Calculated properties

Y2PtAuZn2 (#99), 1 + 1 superlattice by PET-OMAD-S (machine-learned potential) -> G_VRH 25.63 GPa, Young's modulus (Voigt–Reuss–Hill average) 70.63 GPa
Fe2Ni2Co (#83), 1 + 1 superlattice by revTPSS (remark: doubtful: it includes the strain energy of another functional's geometry) -> formation energy -0.05 eV per atom
HgZnSiSe4 (I-4) by PBEsol -> hole conductivity effective mass (directional harmonic mean) 0.566 m_0
ordered W0.5Mo0.5SeS (#187), 2 + 2 superlattice by PBE+D3(BJ) -> cell volume per atom 18.5 Å^3/atom
Bi2O2S (#139) by PBE -> calculated density 8.798 g/cm3, mean distance to the closest neighbouring atom 2.511 Å, lattice constant a 3.871 Å, cell parameter along the c axis 12.14 Å, mean bond length at the S site for 22-fold coordination 3.586 Å
InTe, sheet, two layers, turned 180°, Te over Te by LDA -> computed VBM–CBM gap 1.23 eV
FeCo2 (#187) by LDA -> density of states within about 0.4 eV of the Fermi energy 1.467 states/eV per atom, spin polarization ratio near the Fermi energy -19.01 %, largest on-site spin moment 2.033 Bohr magnetons
AgCu2Sn (P3m1) by PBE+D3(BJ)+SOC (remark: doubtful: it includes the strain energy of another functional's geometry) -> formation energy 0.23 eV per atom
Li2CuHgSb2 (#156), 1 + 1 superlattice by PBE+D3(BJ) -> density of states within about 0.4 eV of the Fermi energy 0.280 states/eV per atom, G_VRH 16.61 GPa, Young's modulus (Voigt–Reuss–Hill average) 45.30 GPa, frequency of the highest optical mode at Γ in the computed cell 277.5 cm^-1
Li2NbBiO6 (#148), 1 + 1 superlattice by SevenNet-0 (machine-learned potential) -> Debye temperature derived from elastic moduli 458.4 K
TiWV2O8 (#3), 1 + 1 superlattice by SCAN -> net spin moment 0.33 Bohr magnetons per atom
Ta2NbVC2 (#156), 1 + 1 superlattice by PBE -> cell volume per atom 13.3 Å^3/atom
CoNiPd (P3m1) by PET-OMat-S (machine-learned potential) -> cell volume per atom 12.5 Å^3/atom
Bi2Te3, nanosheet by LDA -> formation energy -0.14 eV per atom
dhcp Al (#194) by WC -> density of states within about 0.4 eV of the Fermi energy 0.417 states/eV per atom
TiAu (P-6m2), 1 + 1 superlattice by PBE -> cell volume per atom 17.5 Å^3/atom; vs measured: TiAu (Pm-3m): volume = 17.23 Å³/atom (diffraction)